r²SCAN gives TiNbC2 (space group P4/mmm) an intrinsic resistivity at 300 K of 18.5 μΩ-cm.

PBEsol predicts that LuAuGe (space group P63mc, No. 186) (remark: doubtful) has an intrinsic resistivity at 300 K of 69.2 μΩ-cm. Measurements on it find a resistivity of 90 μΩ cm (polycrystal, 300 K).

r²SCAN gives anti-CdI2-type ditantalum carbide an intrinsic resistivity at 300 K of 14.1 μΩ-cm. Measurements on Ta2C (P-3m1) find a resistivity of 49 μΩ cm (293 K).

PBEsol predicts that rock-salt HfC (space group Fm-3m) (remark: doubtful) has an intrinsic resistivity at 300 K of 13.4 μΩ-cm. Experimentally, it has a resistivity of 45 μΩ cm (rock salt).

PBEsol predicts that fluorite-type PtGa2 (space group Fm-3m, No. 225) has an intrinsic resistivity at 300 K of 11.1 μΩ-cm. In experiments on it, the resistivity is 19.05 μΩ cm (single crystal, 293 K, four-probe).

PBEsol predicts that W3Nb2 (space group I4/mmm, No. 139) has an intrinsic resistivity at 300 K of 5.0 μΩ-cm.

r²SCAN predicts that NaCl-type tin monophosphide has an intrinsic resistivity at 300 K of 9.1 μΩ-cm.

PBEsol gives Ti2VCN2 (space group I4/mmm, No. 139) an intrinsic resistivity at 300 K of 24.4 μΩ-cm.

r²SCAN gives CuAl2-type Ta2Ni an intrinsic resistivity at 300 K of 41.0 μΩ-cm.

PBEsol gives fcc iridium an intrinsic resistivity at 300 K of 4.3 μΩ-cm. In the lab, it shows a resistivity of 4.7 μΩ cm (fcc).

PBEsol predicts that β-Sn (space group I41/amd) (+4.5% biaxial strain in the (001) plane, other dimensions held) has an intrinsic resistivity at 300 K of 15.2 μΩ-cm. When unstrained Sn (β (white tin), tetragonal, I41/amd) is measured, the resistivity is 11.5 μΩ cm (293 K).

PBEsol predicts that WMoCuAl5 (space group P4/mmm, No. 123) (remark: doubtful) has an intrinsic resistivity at 300 K of 24.1 μΩ-cm.